KHCl2 (space group I4/mcm) by HSE06+BSE -> RI at 589 nm (incl. excitons) 1.784
manganese palladium carbide Mn3PdC (space group Pm-3m, no. 221) by r2SCAN (remark: not the ground state) -> magnetic moment 2.27 μ_B/atom
BaRu2BP (space group I4mm, no. 107) by r2SCAN -> room-temperature resistivity 21.2 μΩ cm
ordered ZrZnAl1.5In0.5 (space group Fmmm, no. 69) by PBEsol -> volume per atom 17.2 Å³ per atom
magnesium scandium selenide MgSc2Se4 (space group R-3m, no. 166) by mTASK -> theoretical E_gap 2.50 eV; vs expt.: MgSc2Se4 (Fd-3m): optical gap 2.3 eV (a weak edge, below a stronger one near 2.8 eV, at 295 K, from a Tauc plot of absorption, on a powder)
ZnSnSb2 (space group I-42d), +2.4% biaxial strain in the (001) plane by r2SCAN -> a 6.463 Å, lattice constant c 12.38 Å, density 5.493 g/cm3, ⟨dNN⟩ 2.717 Å, minimum distance from Sn to its nearest neighbors 2.853 Å, first-shell Sn bond distance (max.) 2.853 Å; vs expt.: unstrained ZnSnSb2 (chalcopyrite, I-42d): a = 6.273, c = 12.546 Å (298 K), density 5.752 g/cm³ (X-ray)
SiTe2 (space group Ibam), -0.75% biaxial strain in the (001) plane by LDA -> volume per atom 30.5 Å³ per atom
calcium ruthenium rhodium phosphide CaRuRhP2 (space group I-4m2, no. 119) by HSE06 -> bulk modulus B 146 GPa
BeCdGe2P4 (space group I-4, no. 82) by PET-OMAD-S (machine-learned potential) -> arithmetic mean of the Voigt and Reuss shear moduli 43.11 GPa, Young's modulus E in the Hill approximation 109.5 GPa, highest Γ-point phonon frequency of the simulation cell 540.9 1/cm, ΔH_mix relative to CdGeP2 (I-42d) and BeGeP2 (I-42d) 32.06 meV atom⁻¹, Poisson's ratio (Voigt–Reuss–Hill average) 0.271, polycrystalline longitudinal sound velocity 5.754 km s⁻¹
Y2TeSe3 (space group P-4m2) by LDA -> formation enthalpy -1.56 eV per atom
ordered Mg0.5Hg0.5Te (space group P-4m2, no. 115), (001) biaxial strain, ε = +1% by HSE06 -> theoretical E_gap 1.35 eV
Ca2BiBr (space group R-3m), on the lattice of Ca2BiI by MS0 -> theoretical E_gap 0.91 eV
strontium copper germanide Sr2Cu3Ge (space group R-3m, no. 166), with the lattice vectors of Sr2Pd3Ge by optB88-vdW -> DOS within ~0.2 eV of EF 0.434 states/eV per atom
ordered In0.25Al0.75P0.75Sb0.25 (space group Pmm2, no. 25), (001) biaxial strain, ε = +1.5% by LDA -> theoretical direct gap Eg,dir 0.896 eV
Ba3Be3AsP2H3 (space group R3, no. 146) by PET-OMAD-S (machine-learned potential) -> bulk modulus B 60 GPa
NaAgHgSiTe4 (space group I-4, no. 82) by PET-OMat-S (machine-learned potential) (remark: without LO-TO splitting) -> highest-frequency Γ mode without LO–TO splitting 328 1/cm
NbPt2Se3Te3 (space group P3m1, no. 156) by BEEF-vdW -> DOS within ~0.2 eV of EF 0.376 states/eV per atom
calcium copper phosphide CaCu4P2 (space group R-3m, no. 166) by r2SCAN (remark: without LO-TO splitting) -> highest-frequency Γ mode without LO–TO splitting 290 1/cm
titanium tin oxide TiSnO4 (space group I4_1/amd, no. 141), with the lattice vectors of HfSnO4 by BEEF-vdW -> lowest q = 0 optical phonon frequency ν_opt (minus sign if imaginary) -125.5 1/cm
MgTaCo2 (space group P4/mmm), -0.8% biaxial strain in the (001) plane by HISS (remark: doubtful) -> volume per atom 15.2 Å³ per atom
Cu3VS3Se (space group R3m, no. 160), +0.75% strain applied along the [11-20] axis by WC -> theoretical direct gap Eg,dir 1.339 eV
ordered Cs0.4Li0.6At (space group C2/m, no. 12) by PBEsol (remark: without LO-TO splitting) -> highest-frequency Γ mode without LO–TO splitting 299 1/cm
In4Al2NSbAs4 (space group Pm, no. 6), +0.5% strain applied along the [100] axis by PBE0-1/3 -> volume per atom 24.7 Å³ per atom
WCu4Al3 intermetallic (space group I4/mmm, no. 139) by r2SCAN -> lowest q = 0 optical phonon frequency ν_opt (minus sign if imaginary) 123.8 1/cm
Rb2K2BeAsP (space group R3m, no. 160), uniaxial [11-20] strain of -3%, laterally clamped by r2SCAN (remark: without LO-TO splitting) -> highest-frequency Γ mode without LO–TO splitting 846 1/cm
ordered KSbS0.5TeSe0.5 (space group P1, no. 1) by MS-B86bl -> volume per atom 40.7 Å³ per atom
SnPtS2Se2 (space group C2/m, no. 12), -0.8% strain applied along the [001] axis by rVV10 -> theoretical E_gap 0.22 eV
Fr2Na3I3Cl2 (space group Cm, no. 8) by PBEsol -> formation enthalpy -1.62 eV per atom
VPtSSe3 (space group Pm) by r2SCAN+D3(BJ) -> average V-site bond length (6 nearest neighbors) 2.489 Å
Y2C3N6 (space group C2/m, no. 12), (001) biaxial strain, ε = -1.2% by PBEsol (remark: without LO-TO splitting) -> highest-frequency Γ mode without LO–TO splitting 2090 1/cm
In2O3 (space group R-3) by r2SCAN+D3(BJ)-ATM -> lowest q = 0 optical phonon frequency ν_opt (minus sign if imaginary) 112.7 1/cm, average electronic part of the relative permittivity 4.230, zero-frequency electronic refractive index (directional average) 2.057; vs expt.: In2O3 (Ia-3): electronic permittivity 4.08 (single crystal), refractive index 1.95 (at 1250 nm)
orthorhombic perovskite YInO3, pressure: 4.5 GPa by HISS+SOC -> theoretical direct gap Eg,dir 5.545 eV